Simulation summary

1. ZnCo₂Mn₂O₈ [C2, No. 5]: PBE+U volume 11.4 Å³ per atom
2. NiCu2Ag [P4/mmm]: PBEsol theoretical band gap 0.00 eV
3. FeN [Fm-3m]: r2SCAN (remark: not the ground state; doubtful) largest spin moment on one atom 3.076 μB
4. CaHfNi₁₀ [P6/mmm, No. 191]: PET-OMat-S (machine-learned potential) elastic constant C44 71.27 GPa
5. wurtzite zinc sulfide [P6₃mc, No. 186]: PBEsol bulk modulus 80 GPa [lab value: bulk modulus 76 GPa (single crystal)]
6. WMoS₂Se₂ [P6̄m2, No. 187], under biaxial strain of -1.5% in the (0001) plane: LDA volume 17.7 Å³ per atom
7. CaMg [Imma, No. 74]: PBE+D3(BJ) density of states within about 0.4 eV of the Fermi level 0.842 states/eV per atom, energy relative to the R-3m order -48.95 meV/atom
8. Nb₄AlN₅ [R3̄m, No. 166]: MACE-MPA-0 (machine-learned potential) lowest optical phonon at the zone centre (negative if imaginary) 58.18 cm⁻¹
9. Ba₃NBi [Pm3̄m, No. 221]: HSEsol theoretical smallest direct gap 0.537 eV
10. Na2SnPbI6 [P4/mmm], at 1.5 GPa: PBEsol (remark: without LO-TO splitting) top optical phonon 141 cm⁻¹
11. Ge₂SiN₄ [R3m, No. 160]: mBJ theoretical smallest direct gap 3.342 eV
12. SiGeO₂S₂ [Cmmm, No. 65]: PBE density of states within about 0.2 eV of the Fermi level 0.105 states/eV per atom
13. IrMoO₅ [Pmma, No. 51]: PBEsol energy of formation -1.40 eV per atom
14. ordered AlP₀.₅As₀.₅ [R3m, No. 160], under biaxial strain of -1.2% in the (0001) plane: HSE06@PBE theoretical band gap 1.97 eV
15. HgTe (mercury telluride) [F4̄3m, No. 216]: revPBE+D3(BJ) volume 34.8 Å³ per atom [lab value: volume 33.85 Å³/atom (diffraction)]
16. TaNb₂V₂N₅ [R3m, No. 160], 4 GPa: PET-OMAD-S (machine-learned potential) volume 9.6 Å³ per atom
17. SnCO₄ [Cc, No. 9]: SevenNet-l3i5 (machine-learned potential) lowest optical phonon at the zone centre (negative if imaginary) 42.75 cm⁻¹
18. ordered In₀.₂₅Ga₀.₇₅N [P3m1, No. 156], under uniaxial strain of -2% in the [0001] direction: mBJ mean electron mass 0.22 electron masses
19. ordered CdSe₀.₅Te₀.₅ [R3m, No. 160]: PBE elastic constant C44 11.80 GPa, Poisson's ratio (Hill average) 0.341, longitudinal speed of sound in a polycrystal 3.258 km/s, transverse speed of sound in a polycrystal 1.601 km/s, elastic Debye temperature 166.2 K
20. AlBAs2 [I212121]: MACE-MPA-0 (machine-learned potential) volume 18.5 Å³ per atom
21. TeO3 [R-3c]: PBE volume 12.2 Å³ per atom [lab value: volume 11.35 Å³/atom (diffraction)]
22. ordered Mg₀.₅Zn₀.₅O [R3̄m, No. 166], under biaxial strain of -1.5% in the (0001) plane: PBEsol lattice constant a 2.962 Å, lattice constant c 14.76 Å, density 5.407 g/cm³, mean distance to the nearest neighbour 2.095 Å, shortest distance from Zn to its first shell of neighbours 2.129 Å, longest distance from Zn to its first shell of neighbours 2.129 Å
23. SnSiGeO₆ [P1, No. 1], under biaxial strain of +2.4% in the (010) plane, other dimensions fixed: PBEsol (remark: doubtful) hole mass (harmonic mean over directions) 4.243 m_e
24. Hg₂CdTe₃ [C2, No. 5], under biaxial strain of -1.2% in the (001) plane: PET-MAD-S 1.6 (machine-learned potential) volume 32.7 Å³ per atom